Computed values

When GaPS2Se2 [P1] is calculated with DFT-r2SCAN, the a-axis lattice constant is 5.741 Å, the unit-cell edge length b is 5.747 Å, the c-axis length is 5.973 Å, the calculated density is 3.592 g/cm³ and the average nearest-neighbour interatomic distance is 2.151 Å.

In experiments on BN (hexagonal (h-BN), P63/mmc) at ambient pressure, a = 2.5, c = 6.66 Å. In experiments on BN (hexagonal, P63/mmc) at ambient pressure, the density is 2.27 g/cm³ (theoretical density). We ran r²SCAN+rVV10 on h-BN [P63/mmc] (at 2 GPa) and found that its a-axis lattice constant is 2.498 Å, its c-axis length is 6.214 Å, its calculated density is 2.454 g/cm³, its average nearest-neighbour interatomic distance is 1.442 Å, its minimum first-shell distance around N is 1.442 Å and its maximum first-shell N–neighbour separation r_max is 1.442 Å.

We ran DFT-r2SCAN on CdSnS2 [C2/m] (-2.4% (001) biaxial strain) and found that its a-axis lattice constant is 12.86 Å, its unit-cell edge length b is 3.896 Å, its c-axis length is 7.097 Å, its calculated density is 5.603 g/cm³, its average nearest-neighbour interatomic distance is 2.725 Å and its minimum first-shell distance around Sn is 2.788 Å.

When CdZn4S3Te2 [R3m] (-0.75% (11-20) biaxial strain) is calculated with DFT-HSE06, the a-axis lattice constant is 4.091 Å, the c-axis length is 50.05 Å, the calculated density is 4.946 g/cm³, the average nearest-neighbour interatomic distance is 2.413 Å, the minimum first-shell distance around Zn is 2.321 Å and the maximum first-shell Zn–neighbour separation r_max is 2.642 Å.

Experimentally, Re2N (P63/mmc) has a = 2.83, c = 9.88 Å (synchrotron powder X-ray diffraction). When Re2N [P63/mmc] is calculated with DFT-r2SCAN, the a-axis lattice constant is 2.838 Å, the c-axis length is 9.816 Å, the calculated density is 18.74 g/cm³ and the average nearest-neighbour interatomic distance is 2.167 Å.

When Sc3Au2Cu [P4/mmm] is calculated with DFT-r2SCAN, the a-axis lattice constant is 3.338 Å, the c-axis length is 10.00 Å, the calculated density is 8.823 g/cm³ and the average nearest-neighbour interatomic distance is 2.877 Å.

We ran DFT-r2SCAN on La2ZrScGe2 [Immm] (under an applied pressure of 8 GPa) and found that its a-axis lattice constant is 4.175 Å, its unit-cell edge length b is 4.203 Å, its c-axis length is 15.87 Å, its calculated density is 6.668 g/cm³, its average nearest-neighbour interatomic distance is 2.923 Å and its minimum first-shell distance around Ge is 2.823 Å.

When Ti2VZn [Cmmm] is calculated with DFT-PBEsol, the a-axis lattice constant is 4.408 Å, the unit-cell edge length b is 4.409 Å, the c-axis length is 6.110 Å, the calculated density is 5.931 g/cm³, the average nearest-neighbour interatomic distance is 2.660 Å and the V–neighbour distance averaged over the 8 closest atoms is 2.637 Å.

We ran DFT-r2SCAN on CdY2Ag [P4/mmm] and found that its a-axis lattice constant is 3.665 Å, its c-axis length is 7.431 Å, its calculated density is 6.624 g/cm³ and its average nearest-neighbour interatomic distance is 3.165 Å.

We ran DFT-r2SCAN on Sc2NiAg [P4/mmm] and found that its a-axis lattice constant is 3.212 Å, its c-axis length is 6.877 Å, its calculated density is 6.003 g/cm³ and its average nearest-neighbour interatomic distance is 2.795 Å.

When In4PAsSb2 [Pmm2] is calculated with DFT-r2SCAN, the a-axis lattice constant is 4.448 Å, the unit-cell edge length b is 4.448 Å, the c-axis length is 12.52 Å, the calculated density is 5.422 g/cm³ and the average nearest-neighbour interatomic distance is 2.698 Å.

Experiment gives ZnO (P63mc) a density of 5.61 g/cm³ (theoretical density). We ran DFT-r2SCAN on ZnO [R3m] and found that its a-axis lattice constant is 3.236 Å, its c-axis length is 23.58 Å, its calculated density is 5.686 g/cm³, its average nearest-neighbour interatomic distance is 1.976 Å, its minimum first-shell distance around Zn is 1.975 Å and its maximum first-shell Zn–neighbour separation r_max is 1.981 Å.

We ran DFT-r2SCAN on CuNiSn4 [R-3m] and found that its a-axis lattice constant is 4.459 Å, its c-axis length is 22.00 Å, its calculated density is 7.852 g/cm³ and its average nearest-neighbour interatomic distance is 2.713 Å.

As measured, unstrained Ge (4-layer polytype, P63/mmc) has a = 3.99, c = 13.107 Å (powder X-ray diffraction refinement). As measured, unstrained Ge (Fd-3m) has a density of 5.327 g/cm³ (298 K, given as specific gravity). We ran DFT-r2SCAN on 4H-Ge (+2.4% (11-20) biaxial strain) and found that its a-axis lattice constant is 4.068 Å, its c-axis length is 13.46 Å, its calculated density is 5.085 g/cm³, its average nearest-neighbour interatomic distance is 2.475 Å, its minimum first-shell distance around Ge is 2.475 Å and its maximum first-shell Ge–neighbour separation r_max is 2.522 Å.

When GeSi5C5Sn [P3m1] (+0.8% (0001) biaxial strain) is calculated with DFT-r2SCAN, the a-axis lattice constant is 3.269 Å, the c-axis length is 16.56 Å, the calculated density is 4.245 g/cm³, the average nearest-neighbour interatomic distance is 1.945 Å, the minimum first-shell distance around C is 1.835 Å and the maximum first-shell C–neighbour separation r_max is 2.199 Å.

We ran DFT-r2SCAN on Al2SnSe [I-42d] (+1% (110) biaxial strain) and found that its a-axis lattice constant is 5.981 Å, its c-axis length is 12.21 Å, its calculated density is 3.827 g/cm³, its average nearest-neighbour interatomic distance is 2.587 Å, its minimum first-shell distance around Se is 2.572 Å and its maximum first-shell Se–neighbour separation r_max is 2.588 Å.

We ran DFT-r2SCAN on SrCaSb4 [P-1] (-1% (001) biaxial strain) and found that its a-axis lattice constant is 6.397 Å, its unit-cell edge length b is 6.414 Å, its c-axis length is 9.374 Å, its calculated density is 5.534 g/cm³, its average nearest-neighbour interatomic distance is 3.036 Å and its minimum first-shell distance around Ca is 3.310 Å.

We ran DFT-r2SCAN on BaTeSe2 [P4mm] (-1% (001) biaxial strain) and found that its a-axis lattice constant is 5.359 Å, its c-axis length is 4.366 Å, its calculated density is 5.600 g/cm³, its average nearest-neighbour interatomic distance is 2.932 Å, its minimum first-shell distance around Se is 2.763 Å and its maximum first-shell Se–neighbour separation r_max is 2.763 Å.

When LaScO3 (Pnma) is measured, a = 5.794, b = 8.095, c = 5.678 Å (295 K, on the paper's own axes). When unstrained LaScO3 (perovskite, Pnma) is measured, the density is 5.786 g/cm³ (from unit-cell volume). When orthorhombic LaScO3 [Pnma] (-1.2% axial strain in the [010] direction) is calculated with DFT-r2SCAN, the a-axis lattice constant is 5.815 Å, the unit-cell edge length b is 8.000 Å, the c-axis length is 5.698 Å, the calculated density is 5.810 g/cm³, the average nearest-neighbour interatomic distance is 2.152 Å and the minimum first-shell distance around Sc is 2.087 Å.

We ran DFT-r2SCAN on CuPt-ordered Ga2AsSb [R3m] (+1.5% (0001) biaxial strain) and found that its a-axis lattice constant is 4.240 Å, its c-axis length is 20.35 Å, its calculated density is 5.284 g/cm³, its average nearest-neighbour interatomic distance is 2.523 Å, its minimum first-shell distance around As is 2.457 Å and its maximum first-shell As–neighbour separation r_max is 2.559 Å.

Measurements on unstrained Nb4N5 (I4/m) find a = 6.853, c = 4.27 Å (powder). When Nb4N5 [I4/m] (-1.6% (001) biaxial strain) is calculated with DFT-r2SCAN, the a-axis lattice constant is 6.773 Å, the c-axis length is 4.308 Å, the calculated density is 7.423 g/cm³, the average nearest-neighbour interatomic distance is 2.096 Å, the minimum first-shell distance around Nb is 2.060 Å and the maximum first-shell Nb–neighbour separation r_max is 2.197 Å.

We ran DFT-r2SCAN on SnGe5Si2 [P3m1] and found that its a-axis lattice constant is 4.037 Å, its c-axis length is 13.30 Å, its calculated density is 4.759 g/cm³ and its average nearest-neighbour interatomic distance is 2.444 Å.

We ran DFT-r2SCAN on HfTiPd2W2 [Imm2] (+2.25% axial strain in the [010] direction) and found that its a-axis lattice constant is 5.035 Å, its unit-cell edge length b is 5.322 Å, its c-axis length is 7.701 Å, its calculated density is 12.98 g/cm³, its average nearest-neighbour interatomic distance is 2.699 Å and its minimum first-shell distance around Hf is 3.024 Å.

We ran DFT-r2SCAN on Al3As2Sb [I-4m2] (under an applied pressure of 2 GPa) and found that its a-axis lattice constant is 4.097 Å, its c-axis length is 17.36 Å, its calculated density is 4.018 g/cm³, its average nearest-neighbour interatomic distance is 2.486 Å, its minimum first-shell distance around As is 2.461 Å and its maximum first-shell As–neighbour separation r_max is 2.464 Å.